According to GGA-PBE, the barium calcium hafnium oxide BaCaHf2O6 (P4/mmm) has an atomic volume of 14.3 A^3/atom.
According to r²SCAN, intermetallic Ce3Tl (Pm-3m) (+3% biaxial strain in the (001) plane) (remark: doubtful) has an atomic volume of 30.2 A^3/atom.
According to GGA-PBE, the indium aluminum phosphide InAlP2 (P-4m2) (+0.5% biaxial strain in the (001) plane) has an atomic volume of 23.5 A^3/atom.
At the SevenNet-l3i5+D3(BJ) (machine-learned potential) level, ScTaO4 (P-4m2) shows an atomic volume of 10.5 A^3/atom.
According to MACE-MPA-0 (machine-learned potential), intermetallic Ru3PtNi8 (C2/m) has an atomic volume of 12.2 A^3/atom.
According to GGA-PBEsol, Pt4GeSi (P-6) has an atomic volume of 14.8 A^3/atom.
At the rigid-ion Morse (force field) level, strontium tin oxide (SrSnO3) (Cmcm) (at 7.5 GPa) shows an atomic volume of 12.8 A^3/atom. Experimentally, SrSnO3 (Pnma) at ambient pressure has a volume of 13.13 Å³/atom (diffraction).
At the GGA-PBE level, intermetallic Ag6InSn (P4/mmm) shows an atomic volume of 19.2 A^3/atom.
According to r²SCAN, Sr2ZrRuO6 (I4/m) has an atomic volume of 13.0 A^3/atom.
According to r²SCAN, Y2VPO8 (I-4m2) (-2% biaxial strain in the (001) plane) has an atomic volume of 12.3 A^3/atom.
At the MACE-MPA-0 (machine-learned potential) level, the scandium yttrium oxide ScYO3 (R-3c) (at 10 GPa) shows an atomic volume of 13.4 A^3/atom.
According to SevenNet-l3i5+D3(BJ) (machine-learned potential), scandium orthoarsenate (ScAsO4) (I-4) has an atomic volume of 22.4 A^3/atom.